Calculated properties

monoclinic Ga3AlAs3Sb (Cm), +0.8% axial strain in the [001] direction | DFT (r2SCAN) | distance from arsenic to the furthest atom in its first coordination sphere 2.508 Å | average lateral strain -0.176 %
WC-type CrC (P-6m2), -1% biaxial strain in the (0001) plane | PW91 | DOS within ~0.2 eV of EF 0.318 states/eV per atom | mean magnitude of the group velocity on the Fermi surface 3.734 10⁵ m/s | E_strain 3.874 meV atom⁻¹ | mean in-plane stress σ∥ (positive = tensile) -7.005 GPa
zinc blende boron monophosphide, under biaxial strain of -1.2% in the (110) plane | GFN1-xTB (tight binding) | E_strain 4.356 meV atom⁻¹ | mean in-plane stress σ∥ (positive = tensile) -4.963 GPa
orthorhombic Hf2Au3Ga3 (Amm2) | MACE-MPA-0 (machine-learned potential) | formation energy per atom -0.4 eV per atom
trigonal Sn3SiGe4 (P3m1) | DFT (r2SCAN) | min. optical phonon freq. at Γ (imag. as negative) 32.08 1/cm
hexagonal molybdenum diboride (P63/mmc), under biaxial strain of +3% in the (11-20) plane | PET-OMat-S (machine-learned potential) | E_strain 33.26 meV atom⁻¹ | mean in-plane stress σ∥ (positive = tensile) 17.76 GPa
rhombohedral RuH3 (R-3c) | PET-OMat-S (machine-learned potential) | formation energy per atom 0.3 eV per atom
gallium monoselenide, atomically thin sheet, biaxial in-plane strain ε = -2% | DFT (r2SCAN) | calculated direct band gap 3.063 eV
rhombohedral Hf2ZrTiO8 (R3m), at a pressure of 4 GPa | DFT-PBE | hole conductivity effective mass (directional harmonic mean) 0.753 mₑ
PtAl2 (I4/mmm), -2% biaxial strain in the (001) plane | PW91 (remark: without LO-TO splitting) | ω_max(Γ) 425 1/cm
GaAl5N6 (P31m), +2% biaxial strain in the (11-20) plane | GW (G₀W₀@PBEsol) | calculated band gap 4.9 eV
tetragonal PbZrO2Br2 (P4mm) | DFT (LDA) (remark: doubtful) | hole conductivity effective mass (directional harmonic mean) 0.997 mₑ
fcc titanium | DFT (LDA) | DOS within ~0.2 eV of EF 1.586 states/eV per atom | mean magnitude of the group velocity on the Fermi surface 3.772 10⁵ m/s
antiperovskite La3InN (Pm-3m), -2% biaxial strain in the (001) plane | MACE-MPA-0 (machine-learned potential) | min. optical phonon freq. at Γ (imag. as negative) 38.60 1/cm
LaScTa2O8 (Cm) | SevenNet-0 (machine-learned potential) (remark: without LO-TO splitting) | ω_max(Γ) 880 1/cm
LaAg2 (P6/mmm) | DFT-PBEsol (remark: without LO-TO splitting) | ω_max(Γ) 153 1/cm
trigonal Y2Sc3AlN6 (P3m1) | DFT (r2SCAN) (remark: doubtful: it includes the strain energy of another functional's geometry) | formation energy per atom -1.9 eV per atom
rhombohedral CoCu3Al3 (R3m) | MACE-MPA-0 (machine-learned potential) (remark: without LO-TO splitting) | ω_max(Γ) 290 1/cm
monoclinic TaVO5 (C2/m) | SevenNet-l3i5 (machine-learned potential) | V/N 13 Å³ per atom; vs measured: TaVO5 (Pnma): volume 16.19 Å³/atom (diffraction)
trigonal MgCd2Hg3Se6 (P3m1), +1% axial strain in the [1-100] direction | DFT-PBEsol | lattice parameter along the a axis 4.340 Å | c lattice constant 20.97 Å | ρ_calc 6.482 g/cm³ | ⟨dNN⟩ 2.629 Å | min. Se–1NN distance 2.583 Å | distance from selenium to the furthest atom in its first coordination sphere 2.668 Å
CuPt-ordered Ga2PAs (R3m) | DFT-PBEsol | ρ_calc 4.773 g/cm³ | ⟨dNN⟩ 2.379 Å | lattice parameter along the a axis 3.922 Å | c lattice constant 19.22 Å | mean distance between the gallium site and the 4 closest atoms 2.403 Å
orthorhombic CaZn2Cu3 (Cmmm), -1.5% axial strain in the [100] direction | DFT-PBEsol (remark: doubtful: the k-mesh, or the interpolation on it, may be too coarse) | DOS within ~0.2 eV of EF 0.458 states/eV per atom
rhombohedral Zn3GaAlO6 (R3m), +1.5% axial strain in the [0001] direction | DFT-PBE | hole conductivity effective mass (directional harmonic mean) 1.159 mₑ
BiNiO3 (P4mm) | TPSS (remark: doubtful: it includes the strain energy of another functional's geometry) | formation energy per atom -1.0 eV per atom
tetragonal PdAu2Sn2Sb (P-4m2) | r2SCAN+rVV10 | DOS within ~0.2 eV of EF 0.381 states/eV per atom
monoclinic TiPt3Si4 (Pm), (001) biaxial strain, ε∥ = -2.25%, ε⊥ = 0 | DFT (r2SCAN) | DOS within ~0.2 eV of EF 0.496 states/eV per atom | mean in-plane stress σ∥ (positive = tensile) -9.709 GPa
zirconium thallium carbide MAX phase, under biaxial strain of +3% in the (11-20) plane | DFT-PBE | DOS within ~0.2 eV of EF 0.294 states/eV per atom
WSiC2 (P63mc), -1% biaxial strain in the (0001) plane | DFT-PBEsol | DOS within ~0.2 eV of EF 0.392 states/eV per atom | mean in-plane stress σ∥ (positive = tensile) -5.164 GPa
LaAlO3 (Imma) | optB88-vdW | formation energy per atom -3.7 eV per atom; vs measured: LaAlO3 (perovskite, R-3c): formation enthalpy -1801.6 kJ/mol, or -3.7345 eV/atom (298 K)
GeSiN2O (Cm), -1.2% biaxial strain in the (001) plane | PET-MAD-S 1.6 (machine-learned potential) | V/N 13 Å³ per atom
PbSnPSb (R3m) | revPBE+D3(BJ) | V/N 36 Å³ per atom
hexagonal zirconium(III) nitride (P63/mmc), NiAs-type before relaxation | DFT-PBEsol | V/N 12 Å³ per atom; vs measured: ZrN (Fm-3m): volume 11.99 Å³/atom (diffraction)